Computed values

| crystal | space group | method | average volume per atom [Å³/atom] | observed |
|---|---|---|---|---|
| I1 In1 Te1 | P21/c, No. 14 | r²SCAN+rVV10 | 39.0 | volume = 38.96 Å³/atom (diffraction) |
| copper tantalum oxide (CuTaO3) | R-3c, No. 167 | r²SCAN+rVV10 | 10.9 | - |
| cesium thallium vanadium oxide (Cs2Tl2V2O7) | P3m1, No. 156 | r²SCAN | 20.2 | - |
| thallium indium chloride (TlInCl2) | Pmmn, No. 59 | r²SCAN+rVV10 | 29.1 | - |
| lithium zinc fluoride (Li2ZnF4) | C2/m, No. 12 | r²SCAN+rVV10 | 11.2 | - |
| barium niobium oxide (BaNb2O6) | P4, No. 75 | r²SCAN | 14.1 | BaNb2O6 (P21/c): volume = 13.86 Å³/atom (diffraction) |
| Sc2NBr2 | P-3m1 | r²SCAN+rVV10 | 18.9 | - |
| cubic perovskite BaNbO3 | Pm-3m, No. 221 | r²SCAN | 13.8 | volume = 13.18 Å³/atom (diffraction) |